First-principles data

## NaAcPb2SeS3 (space group Immm)
r2SCAN meta-GGA results
mean electron mass: 0.20 m_e

## sphalerite (ZnS)
DFT (PBEsol) results
volume: 19.2 Å³/atom
measured: volume 19.78 Å³/atom (diffraction)

## BaPtZn (space group P63/mmc), +2% strain along [11-20], no Poisson relaxation
r2SCAN meta-GGA results
remark: without LO-TO splitting
top optical phonon: 161 cm-1

## SrAg2Se2 (space group P-3m1)
SevenNet-0 (machine-learned potential) results
volume: 25.3 Å³/atom

## CaCu2Sn2 (space group C2/m), -1% uniaxial strain along [001]
HSE06 hybrid DFT results
density of states within about 0.2 eV of the Fermi level: 0.285 states/eV per atom

## MgSb2 (space group I4122)
DFT (PBEsol) results
volume: 30.1 Å³/atom

## CuPtF6 (space group R-3), +1% [0001] uniaxial strain
DFT (PBEsol) results
density of states within about 0.2 eV of the Fermi level: 0.682 states/eV per atom
spin polarisation near the Fermi level: -99.86 %
largest spin moment on one atom: 0.659 μB
energy relative to the unstrained cell: 0.172 meV/atom
uniaxial stress, positive in tension: 0.525 GPa

## HfAuIn (space group F-43m), +2% biaxial strain in the (001) plane, other dimensions held
DFT (PBEsol) results
energy relative to the unstrained cell: 13.95 meV/atom
mean in-plane stress, positive in tension: 5.077 GPa